crystal & space group & case & functional & WF [eV] & expt. \\
\hline
ScIrCu & Imma & (031)-oriented surface & r2SCAN & 3.77 & - \\
Ti$_3$Pd & Pm-3n & (210)-oriented surface & r2SCAN & 3.86 & - \\
Ti$_5$Si$_3$B & P6$_3$/mcm & (10-12)-oriented surface & r2SCAN & 4.07 & - \\
LaFeSi & P4/nmm & (001)-oriented surface & r2SCAN & 2.14 & LaFeSi (P4/nmm): work function 3.2 eV (powder) \\
Lu$_3$Ni$_8$Al & P6$_3$/mmc & (10-10)-oriented surface, no spin & r2SCAN & 3.63 & - \\
Nb$_2$CSe$_2$ & P-3m1 & (0001)-oriented surface & vdW-DF-cx & 5.18 & - \\
LaNiGa & P2$_1$/c & (011)-oriented surface, no spin & r2SCAN & 2.64 & - \\
MgCu2-type CaAl$_2$ & - & (210)-oriented surface & r2SCAN & 3.40 & - \\